First-principles data

Formula & Space group & System & measured & Functional & Remark & Result \\
\hline
rhombohedral scandium indium oxide ScInO$_3$ & R$\bar{3}$ & biaxial ε$_∥$ = -0.5%, (0001) plane & - & PBEsol & without LO-TO splitting & highest-frequency Γ mode without LO–TO splitting 611 cm⁻¹ \\
CuPt-ordered In2PAs & R3m & +2% biaxial strain in the (0001) plane, other dimensions held & - & GFN1-xTB (tight binding) & - & lowest zone-centre optic mode frequency (negative when imaginary) 35.24 cm⁻¹ \\
C15 dysprosium dialuminide & - & - & saturation moment per atom = 3.043 μB (powder, 4.2 K, vibrating-sample magnetometry) & WC & - & magnetic moment 1.63 μ_B/atom \\
PbBiO2Cl & Cmcm & - & volume = 19.49 Å³/atom (diffraction) & MACE-MPA-0 (machine-learned potential) & - & cell volume per atom 20.6 Å^3/atom \\
RhAgCu4 & Cm & - & - & PET-OMat-S (machine-learned potential) & without LO-TO splitting & highest-frequency Γ mode without LO–TO splitting 232 cm⁻¹ \\
orthorhombic thallium copper bromide TlCu$_2$Br$_3$ & Cmcm & at the lattice parameters of CsCu$_2$Br$_3$ & - & PBEsol & - & theoretical smallest direct gap 1.507 eV \\
rhombohedral SbFeO$_3$ & R3c & biaxial ε$_∥$ = -0.5%, (0001) plane & - & PBEsol & doubtful & theoretical smallest direct gap 0.993 eV \\
YScInN3 & P3m1 & - & - & PET-OMat-S (machine-learned potential) & - & elastic stiffness constant C$_{44}$ 75.28 GPa; ν (Hill average) 0.262; speed of sound (longitudinal, polycrystalline) 6.796 km/s; aggregate shear-wave velocity V$_S$ 3.859 km/s; Debye temperature from elastic constants 542.2 K \\